With PET-OMat-S (machine-learned potential), we obtain for c-BP ((001) biaxial strain, ε = -1.5%) an average volume per atom of 11.5 Å³ per atom. As measured, unstrained BP (F-43m) has a volume of 11.77 Å³/atom (diffraction).
Calculations on Ba in Im-3m with PBEsol yield a λep of 0.270 and an average distance an electron travels between collisions at 300 K of 9.406 nm.
Calculations on AlBN₂ in P3m1 ((101̄0) biaxial strain, ε = -2.4%) with PBE yield a theoretical band gap of 4.37 eV.
With PET-OMAD-S (machine-learned potential), we obtain for the strontium lead selenide SrPbSe₂ in P4/mmm an average volume per atom of 29.1 Å³ per atom.